First-principles data

Formula & Space group & System & experimental value & Theory & Remark & Result \\
\hline
NiAuCu2In2 & P3m1 & (11-20) surface, 6.6 Å film & - & DFT (LDA) & - & DOS within ~0.2 eV of E$_{F}$ 0.396 states/eV per atom \\
Mg$_{2}$CdAs$_{2}$ & P$\bar{4}$m2, tetragonal & - & - & DFT-PBE & - & heat of formation -0.36 eV/atom \\
orthorhombic platinum monosilicide & - & - & formation enthalpy -120 kJ/mol (298.15 K) & DFT-PBE & - & heat of formation -0.64 eV/atom \\
reidite (zirconium(IV) silicate) & I4$_{1}$/a, tetragonal & Nb atom occupying a Zr lattice site, 1 in 4 & - & DFT-PBEsol & - & total spin magnetic moment of the cell 1 Bohr magnetons; maximum local spin moment 0.781 Bohr magnetons \\
PtSnS & P2$_{1}$3, cubic & (001)-oriented surface, 12.2 Å film & - & LAK & - & ionization potential 4.49 eV \\
BC8 elemental silicon & - & - & volume 18.26 Å³/atom (diffraction) & Tersoff (force field) & - & average volume per atom 18.3 A^3/atom \\
NbWS$_{4}$ & Cm, monoclinic & ultrathin sheet, 1 layer & - & PBE+D3(BJ) & - & DOS within ~0.2 eV of E$_{F}$ 0.458 states/eV per atom \\
ordered Cd$_{0.5}$Zn$_{0.5}$Te & I$\bar{4}$2d, tetragonal & (110)-oriented surface, 8.9 Å film & - & DFT-PBEsol & - & calculated energy band gap 1.61 eV \\
Pt$_{2}$Ga$_{3}$ & P$\bar{3}$m1, trigonal & neutral Ga vacancy (11-fold site), 30-atom cell, Pt-rich & - & PET-OMat-S (machine-learned potential) & - & formation energy E$_{f}$ 0.20 eV \\
AgPd3 & Pm-3m & - & - & DFT (LDA) & - & DOS within ~0.4 eV of E$_{F}$ 0.940 states/eV per atom \\
PdNiSi$_{2}$ & Pmn2$_{1}$, orthorhombic & (010)-oriented surface, 5.4 Å film & - & DFT-PBEsol & - & electron work function 4.97 eV \\
Rb2PdC2 & P-3m1 & (11-20) surface, 5.3 Å film & - & revPBE & doubtful: it includes the strain energy of another functional's geometry & surface energy σ 0.16 J m-2 \\